| Compound | Symmetry | Case | lab value | Theory | Remark | Result |
|---|---|---|---|---|---|---|
| Ti3Mn5Ge2O20 | P2/m, No. 10 | - | - | r²SCAN+U | - | density 5.08 g/cm3; decomposition energy (negative if stable) 7 meV atom⁻¹ |
| SnCsON | Pbca, No. 61 | - | - | DFT-r2SCAN | - | atomic volume 21.1 Å³ per atom |
| Ra4Ba2Hf5TiO18 | C2/m | - | - | r²SCANh | - | E_f -3.56 eV/atom |
| CaB2C2 | I4/mcm, No. 140 | temperature: 300, grain: 50 | - | Boltzmann equation in PET-MAD, on a structure that the potential relaxed and DFT didn't | - | mean lattice thermal conductivity κ_L at 300 K (BTE, machine learning potential) 30.20 W m-1 K-1; BTE-calculated κ_latt in the direction of easiest heat flow at 300 K (ML interatomic potential) 37.57 W m-1 K-1; κ_L along the lowest-κ direction at 300 K (MLIP, BTE) 15.45 W m-1 K-1; κ_ph anisotropy ratio (max/min, 300 K, MLFF + BTE) 2.43; mean phonon thermal conductivity κ_ph at 300 K for isotopically pure material (Boltzmann transport, machine-learned force field) 34.06 W m-1 K-1; mean ratio of phonon linewidth to phonon frequency at 300 K from the Boltzmann equation with MLIP force constants 0.61 % |
| niobium molybdenum lead telluride (Nb2MoPb5Te2) | P4/mmm, No. 123 | - | - | r²SCAN+rVV10 | - | E_f -0.12 eV/atom |
| Ir2Rh4Pt3Ni3O18 | P3, No. 143 | - | - | HSE06, on the structure from r²SCAN+U | - | electronic part of the relative permittivity (ε_el) 8.58 |
| YPtSb | F-43m | - | volume = 23.05 Å³/atom (diffraction) | DFT-r2SCAN | - | atomic volume 23.8 Å³ per atom |
| 1T-tantalum carbosulfide | P-3m1, No. 164 | - | - | DFT-r2SCAN | - | calculated band-gap energy 0.00 eV |
| BaSn2 | P-3m1 | - | volume = 34.65 Å³/atom (293 K, diffraction) | HSEsol | - | atomic volume 34.4 Å³ per atom |
| Ca4HoAl15 intermetallic | R-3m, No. 166 | - | - | r²SCAN, for the best-conducting or the mean polarisation | above a zero of ε1 at 1.08 eV that is too damped to count | lowest plasmon energy (best-conducting or mean polarization) 14.37 eV |
| Ti3Ru2OsP3 | Pnma | - | - | r²SCAN+rVV10 | - | bulk modulus K 244 GPa |
| GeW6O14 | P3 | - | - | r²SCAN+U | - | density 10.36 g/cm3 |
| ruthenium beryllium silicide (RuBeSi) | I4mm, No. 107 | temperature: 300 | - | Boltzmann equation in r²SCAN | - | average relative linewidth ⟨Γ/ω⟩ at 300 K from the r2SCAN phonon Boltzmann equation 0.69 %; coherence fraction κ_C/(κ_P + κ_C) at 300 K from r2SCAN BTE calculations 0.23 % |
| PdSeS | Pca2_1, No. 29 | (100) surface | - | r²SCAN+rVV10 | - | ionisation energy 5.02 eV |
| Ti4AuAgCa2O12 | P4_2/nmc, No. 137 | - | - | DFT-r2SCAN | - | atomic volume 11.1 Å³ per atom |
| Sr3LaBi3 intermetallic | P2_13, No. 198 | temperature: 600, bands: hse06, carriers: electrons, doping: 19 | - | phonons at Γ and the response to a field (r²SCAN+rVV10) | - | static permittivity entered in the AMSET transport calculation 23.6; polar phonon effective energy ħω_eff 15 meV |
| MoBO3 | P-6m2 | no spin | - | DFT-HSE06 | - | E_f -1.72 eV/atom |
| LaO4 | Pmn2_1, No. 31 | - | - | derived from displacements and Berry phases for the dielectric response (r²SCAN+rVV10) | - | lowest IR-active phonon frequency 87 cm⁻¹ |
| CuBe intermetallic | P6_3/mmc, No. 194 | - | - | DFT-r2SCAN | - | shear modulus μ 84 GPa; E 211 GPa |
| delafossite AgFeO2 | R-3m | - | density = 6.39 g/cm³ (delafossite, single crystal, Berman balance in toluene) | r²SCAN+U | - | density 6.51 g/cm3; decomposition energy (negative if stable) -30 meV atom⁻¹ |
| V10K5O27F | Pm, No. 6 | start: r²SCAN | - | GW (G₀W₀@r²SCAN) | - | calculated band-gap energy 3.67 eV |
| Sc3Ge2SbTe8 | C2/m, No. 12 | - | - | DFT-r2SCAN | without LO-TO splitting | ω_max(Γ) 230 cm⁻¹ |
| gold aluminum tin telluride (AuAlSnTe4) | P2/m, No. 10 | - | - | Boltzmann equation in r²SCAN+rVV10 | - | coherence fraction κ_C/(κ_P + κ_C) at 300 K from r2SCAN BTE calculations 14.34 %; average relative linewidth ⟨Γ/ω⟩ at 300 K from the r2SCAN phonon Boltzmann equation 6.42 % |
| Cu2SiO3 | Cmc2_1, No. 36 | - | - | DFT-r2SCAN | - | r2SCAN-BTE phonon thermal conductivity at 300 K, maximised over all directions 4.68 W m-1 K-1 |
| magnesium hafnium nitride (MgHf5N6) | C2/m, No. 12 | - | - | DFT-r2SCAN | - | density 12.17 g/cm3; decomposition energy (negative if stable) 22 meV atom⁻¹; cohesive energy 7.02 eV/atom; density of states at the Fermi level 0.23 per eV per atom |
| Nb2ON2F | C2/m, No. 12 | - | - | DFT-r2SCAN | - | density 5.07 g/cm3; decomposition energy (negative if stable) 115 meV atom⁻¹; cohesive energy 6.29 eV/atom; density of states at the Fermi level 0.23 per eV per atom |
| Cd4Se3S | Pmn21 | - | - | DFT-HSE06 | - | calculated band-gap energy 1.68 eV |
| yttrium carbide (Y3C2) | P-3m1, No. 164 | - | - | optB86b-vdW | - | E_f -0.38 eV/atom |
| neodymium palladium platinum oxide (Nd2PdPtO5) | Pm, No. 6 | - | - | an optimally tuned hybrid | 4f levels left out | calculated band-gap energy 2.80 eV |
| wurtsalt ZrZnN2 | - | - | - | DD-RSH-CAM with spin-orbit coupling | - | calculated lowest direct band-to-band transition energy minus band gap in DD-RSH-CAM 0.66 eV |
| Ga2Co2GeO8 | C2/m, No. 12 | temperature: 300 | - | Boltzmann equation in PET-MAD, on a structure that the potential relaxed and DFT didn't | - | mean lattice thermal conductivity κ_L at 300 K (BTE, machine learning potential) 22.89 W m-1 K-1; BTE-calculated κ_latt in the direction of easiest heat flow at 300 K (ML interatomic potential) 38.53 W m-1 K-1; κ_L along the lowest-κ direction at 300 K (MLIP, BTE) 11.37 W m-1 K-1; κ_ph anisotropy ratio (max/min, 300 K, MLFF + BTE) 3.39; mean phonon thermal conductivity κ_ph at 300 K for isotopically pure material (Boltzmann transport, machine-learned force field) 23.25 W m-1 K-1; mean ratio of phonon linewidth to phonon frequency at 300 K from the Boltzmann equation with MLIP force constants 0.90 % |
| erbium palladium arsenide (ErPd5As) | P4/mmm, No. 123 | (112) surface | - | DFT-r2SCAN | - | surface energy σ 1.35 J/m² |